When SnC₂O₄ (space group #15) (-1.5% biaxial strain in the (001) plane) is calculated with rev-vdW-DF2, the strain-induced change in total energy is 1.234 meV atom⁻¹ and the mean biaxial stress (tension positive) is -0.719 GPa.

When Ba₂CaMoO₆ (space group #87) is calculated with GGA-PBEsol, the single-crystal elastic constant C33 is 233.9 GPa, the single-crystal elastic constant C44 is 23.13 GPa, the Hill-averaged Poisson ratio is 0.338, the polycrystalline longitudinal sound velocity is 5.582 km s⁻¹, the transverse acoustic velocity v_T in polycrystalline form is 2.765 km s⁻¹ and the Debye temperature from elastic constants is 379.3 K.

When Na₃CrH₆ (space group #12) is calculated with HSE06 hybrid DFT, the volume per atom is 11.3 Å³/atom.

We ran PET-OMat-S (machine-learned potential) on In6S7 (space group P21/m) (-2.25% biaxial strain in the (010) plane) and found that its strain-induced change in total energy is 5.429 meV atom⁻¹ and its mean biaxial stress (tension positive) is -1.655 GPa.

We ran r2SCAN meta-GGA on Fe₃Co₂Al₃ (space group #160) (at 6 GPa) (remark: doubtful) and found that its D(E) averaged from about 0.2 eV below to about 0.2 eV above E_F is 0.546 states/eV per atom, its spin polarization near E_F is -11.11 % and its maximum local spin moment is 2.702 Bohr magnetons.

When Mn₄Fe₂GeSi (space group #115) (-3.6% biaxial strain in the (001) plane) is calculated with WC (remark: doubtful), the net spin moment is 0.52 Bohr magnetons per atom.

When AlSb (space group #166) (at 4 GPa) is calculated with TPSS, the volume per atom is 21.2 Å³/atom. Measurements on AlSb (F-43m) at ambient pressure find a volume of 28.86 Å³/atom (diffraction).

We ran GGA-PBEsol on NaTaF₆ (space group #225) (+3% biaxial strain in the (111) plane, other dimensions held) and found that its strain-induced change in total energy is 4.065 meV atom⁻¹ and its mean biaxial stress (tension positive) is 1.151 GPa.

We ran r2SCAN meta-GGA on Ga2B2P3Sb (space group R3m) (+4.5% biaxial strain in the (0001) plane) and found that its directionally averaged hole effective mass (harmonic mean) is 0.191 m_0, its strain-induced change in total energy is 47.32 meV atom⁻¹ and its mean biaxial stress (tension positive) is 8.878 GPa.

We ran HSE06 hybrid DFT on Mg2Cd2ZnS5 (space group R3m) and found that its calculated bandgap energy is 1.98 eV.

When BiS₂ (space group #12) (at 4 GPa) is calculated with GGA-PBEsol (remark: doubtful), the directionally averaged hole effective mass (harmonic mean) is 0.304 m_0.

We ran r2SCAN meta-GGA on SrGeF₆ (space group #166) and found that its single-crystal elastic constant C13 is 32.87 GPa, its single-crystal elastic constant C33 is 142.7 GPa, its single-crystal elastic constant C44 is 24.08 GPa, its Hill-averaged Poisson ratio is 0.318, its polycrystalline longitudinal sound velocity is 4.765 km s⁻¹ and its transverse acoustic velocity v_T in polycrystalline form is 2.463 km s⁻¹.

We ran MACE-MPA-0 (machine-learned potential) on AlB2-type CrB₂ (+1% biaxial strain in the (0001) plane) and found that its strain-induced change in total energy is 3.167 meV atom⁻¹ and its mean biaxial stress (tension positive) is 6.709 GPa.

We ran HSE06 hybrid DFT on Au₆InAl (space group #123) (on the lattice of Pt6InAl) and found that its D(E) averaged from about 0.2 eV below to about 0.2 eV above E_F is 0.298 states/eV per atom.

We ran mBEEF on C15 NbCr2 (space group Fd-3m) (at 3 GPa) and found that its volume per atom is 13.2 Å³/atom. Experimentally, NbCr2 (Fd-3m) at ambient pressure has a volume of 14.13 Å³/atom (diffraction).

When NaYSSe (space group #160) (+4.5% shear strain between [0001] and [1-100]) is calculated with HSE06 hybrid DFT, the energy at which optical absorption first reaches 10 per micrometre is 3.943 eV, the reflectivity R(λ = 589 nm) is 16.36 %, the refractive index at a wavelength of 589 nm is 2.358, the extinction coefficient k at 589 nm is 0.000, the refractive index at a wavelength of 193 nm is 2.589 and the extinction coefficient k at 193 nm is 1.140.

When FePdSb (space group P4/nmm) is calculated with PET-OMat-S (machine-learned potential), the K_0 is 106 GPa.

When Sr₂Nb₃O₈ (space group #12) is calculated with GGA-PBEsol, the formation energy per atom is -2.82 eV per atom.

When SnS (space group #11) is calculated with DFT-LDA, the formation energy per atom is -0.56 eV per atom. In experiments on SnS (Pnma), the formation enthalpy is -100 kJ/mol, or -0.5182 eV/atom (298 K).

When Pd₃Al₅ (space group #47) is calculated with GGA-PBEsol (remark: without LO-TO splitting), the highest-frequency Γ mode without LO–TO splitting is 363 cm-1.

When TaMn₂Ga (space group #123) (+1.2% biaxial strain in the (001) plane) is calculated with GGA-PBEsol, the net spin moment is 0.50 Bohr magnetons per atom.

We ran HSE06 hybrid DFT on KHCl₂ (space group #166) (remark: doubtful: it includes the strain energy of another functional's geometry) and found that its ΔE (vs. P21/m phase) is -13.12 meV atom⁻¹.

When BaAg₂SiS₃Se (space group #36) is calculated with GGA-PBEsol (remark: doubtful), the total (electronic + ionic) dielectric constant is 11.4.

When Sc₃AsS₃ (space group #8) is calculated with GW (G0W0@r2SCAN), the calculated lowest direct bandgap is 3.421 eV and the median of the optical transition energies is 6.220 eV.

When PuIn2 (space group Fd-3m) is calculated with GGA-PBEsol (remark: without LO-TO splitting), the highest-frequency Γ mode without LO–TO splitting is 220 cm-1.

When MnPt3Co2 (space group Pmm2) is calculated with GGA-PBEsol, the formation energy per atom is -0.03 eV per atom.

When FeWS₂Se₂ (space group #12) is calculated with DFT-LDA, the net spin moment is 0.37 Bohr magnetons per atom.

We ran r2SCAN+rVV10 on Si₃Mo₂C₂N₃ (space group #160) (at 16 GPa) and found that its D(E) averaged from about 0.2 eV below to about 0.2 eV above E_F is 0.192 states/eV per atom.

We ran GGA-PBEsol on Ta₈NiC₄S₈ (space group #166) (+0.5% biaxial strain in the (0001) plane) and found that its D(E) averaged from about 0.4 eV below to about 0.4 eV above E_F is 0.338 states/eV per atom, its spin polarization near E_F is -7.45 %, its maximum local spin moment is 0.506 Bohr magnetons, its strain-induced change in total energy is 0.752 meV atom⁻¹ and its mean biaxial stress (tension positive) is 1.572 GPa.

We ran r2SCAN meta-GGA on RbCuInF₆ (space group #149) and found that its reflectivity R(λ = 589 nm) is 3.448 %, its refractive index at a wavelength of 589 nm is 1.456, its extinction coefficient k at 589 nm is 0.012, its refractive index at a wavelength of 193 nm is 1.545 and its extinction coefficient k at 193 nm is 0.037.

We ran GGA-PBEsol on Cs₂TeCl₄Br₂ (space group #139) and found that its single-crystal elastic constant C13 is 8.05 GPa, its single-crystal elastic constant C33 is 16.69 GPa, its single-crystal elastic constant C44 is 7.40 GPa, its Hill-averaged Poisson ratio is 0.264, its polycrystalline longitudinal sound velocity is 2.235 km s⁻¹ and its transverse acoustic velocity v_T in polycrystalline form is 1.266 km s⁻¹.

When S (space group #139) (at 2 GPa) is calculated with r2SCAN+D3(BJ), the D(E) averaged from about 0.2 eV below to about 0.2 eV above E_F is 0.297 states/eV per atom and the mean Fermi speed is 9.576 10⁵ m/s.